| Compound | Symmetry | System | Theory | Remark | Result | measured |
|---|---|---|---|---|---|---|
| Ga3Al2AsSb4 | Cm, #8 | - | PBEsol | - | closest atom–atom distance 2.472 Å | - |
| AlGa2B3N3As3 | P-62m | - | HSE06@PBE | - | theoretical bandgap energy 0.98 eV | - |
| InAl4As4Sb | Imm2, #44 | Si dopant on an Al site (site 2 of 4), 1 out of 12 | PBE | - | theoretical maximum gap around the Fermi energy 0.770 eV; theoretical occupied-unoccupied gap 0.000 eV | - |
| Mg2SnGeO6 | R3, #146 | neutral Sn vacancy defect, 40 atoms per supercell, pure elements as reference | vdW-DF-cx | doubtful: it includes the strain energy of another functional's geometry | formation enthalpy 10.35 eV | - |
| AuIn4 | I4/mmm, #139 | - | optB88-vdW | - | average DOS within approximately ±0.4 eV of the Fermi level 0.421 states/eV per atom | - |
| PtAu3 | C2/m, #12 | - | PBE | - | theoretical bandgap energy 0.00 eV | - |
| NbMoPt4Si6 | Pm, #6 | Zn dopant on a Pt site (site 3 of 4), 1 out of 8 | PBEsol | - | a 5.462 Å; lattice parameter b 3.539 Å; cell parameter along the c axis 9.172 Å; average bond length at the dopant site (5 nearest neighbors) 2.539 Å; change in cell volume per atom -0.098 % | - |
| In3Al2N2As3 | Cm, #8 | - | LDA | - | average volume per atom 19.3 Å³/atom | - |
| Si3Ge2Sn | P3m1, #156 | (11-20)-oriented surface, 8.1 Å slab, dangling bonds saturated with H | PBEsol | - | surface formation energy with respect to the bulk and H2 molecules 0.197 J/m2 | - |
| MoRuN2 | P6_3/mmc, #194 | (11-20)-oriented surface, t_film = 5.8 Å | PW91 | - | theoretical bandgap energy 0.00 eV | - |
| ilmenite-type zinc metatitanate | R-3, #148 | (0001)-oriented surface, t_film = 18.4 Å | HSEsol | - | CBM depth below vacuum 2.64 eV | - |
| ZrTiSe4 | P2/m, #10 | ultrathin sheet, thickness 1 layer | vdW-DF-C09 | - | theoretical bandgap energy 0.00 eV | - |
| Ga2AlAs3 | P3m1, #156 | neutral As vacancy defect (next to 1 Al and 3 Ga), 24-atom supercell | RPBE+D3 | doubtful | net spin magnetic moment per cell 0.330 μB; largest local magnetic moment (spin contribution) 0.041 μB | - |
| delafossite AgInO2 | R-3m | (11-20) surface, 6.6 Å film | PBEsol | - | E_vac − E_VBM 5.21 eV | - |
| In3Al3N4As2 | P3m1, #156 | neutral Al vacancy defect (site 3 of 3), 36-atom supercell | r2SCAN | - | average DOS within approximately ±0.4 eV of the Fermi level 0.104 states/eV per atom | - |
| NbW2S3Se3 | - | neutral Se vacancy (next to 3 W) in a sheet, 27-atom cell | optB88-vdW | - | average DOS within approximately ±0.4 eV of the Fermi level 0.353 states/eV per atom | - |
| Ga3AlAs4 | P3m1 | (11-20) surface, 10.0 Å film | PBEsol | - | E_vac − E_VBM 5.21 eV | - |
| L10 iron palladium | - | (110)-oriented surface, t_film = 3.8 Å | AM05 | - | average DOS within approximately ±0.2 eV of the Fermi level 1.097 states/eV per atom; electron spin polarization in an energy window around EF -64.92 %; largest local magnetic moment (spin contribution) 3.123 μB | - |
| MgZr3 | Pm-3m, #221 | (111)-oriented surface, t_film = 7.7 Å | PBE | - | E_vac − EF 4.05 eV | - |
| In2AsSb | P3m1, #156 | neutral In vacancy defect (next to 1 As and 3 Sb), 36-atom supercell | PBEsol | - | avg. 1NN radial relaxation around the defect (+ outward, − inward) -0.521 Å; greatest distance moved by any host atom 0.569 Å | - |
| Sb2SeTe2 | P1 | neutral Te vacancy (site 2 of 4), 30-atom cell, from the pure elements | PBE+D3(BJ) | - | formation enthalpy 1.62 eV | - |
| α-quartz SiO2 | P3221 | (0001) surface, 7.3 Å film | PBE+D4 | - | CBM depth below vacuum 4.84 eV | SiO2 (phase not stated): electron affinity = 0.9 eV |
| IrCoAl2 | P4/mmm, #123 | neutral Ir on the Al site, 32 atoms per supercell, pure elements as reference | PBEsol | - | formation enthalpy 2.84 eV | - |
| δ-Pd2Al3 | - | neutral B interstitial, 30-atom supercell | PBE | - | average DOS within approximately ±0.4 eV of the Fermi level 0.266 states/eV per atom | - |
| cubic lithium sulphide | - | Cl dopant on a S site, with 5% chlorine | PBEsol | - | theoretical maximum gap around the Fermi energy 3.119 eV; theoretical occupied-unoccupied gap 0.000 eV | - |
| 3C-gallium(III) phosphide | - | (110)-oriented surface, t_film = 7.7 Å | PBEsol | - | CBM depth below vacuum 4.24 eV | electron affinity = 3.74 eV ((110) face, photoemission ionisation energy less the band gap) |
| Al5GaPAs2Sb3 | Pm, #6 | - | PBE | - | ρ_calc 3.961 g/cm^3; mean distance to the closest neighbouring atom 2.510 Å; a 5.919 Å; lattice parameter b 4.207 Å; cell parameter along the c axis 12.64 Å; lattice angle β of the conventional cell 90.07 ° | - |
| dolomite-type SrB2SnO6 | - | Bi dopant on a Sn site, 1 out of 4 | r2SCAN | - | a 4.984 Å; cell parameter along the c axis 17.06 Å; average bond length at the dopant site (6 nearest neighbors) 2.222 Å; change in cell volume per atom 2.617 % | - |
| NaAg2Br2I | P3m1, #156 | - | HSE06 | - | theoretical maximum gap around the Fermi energy 2.599 eV; theoretical occupied-unoccupied gap 2.599 eV | - |
| Na4CuPdF8 | P-1 | neutral F vacancy (site 3 of 4), 28-atom cell, from the pure elements | SevenNet-0 (machine-learned potential) | - | formation enthalpy 2.55 eV | - |
| NiAl2 | P21/m | (010) surface, 5.6 Å film | PBE | - | theoretical bandgap energy 0.00 eV | - |
| MoSSe | P6_3mc, #186 | ultrathin sheet, 3L | r2SCAN | doubtful | CBM depth below vacuum 3.69 eV | - |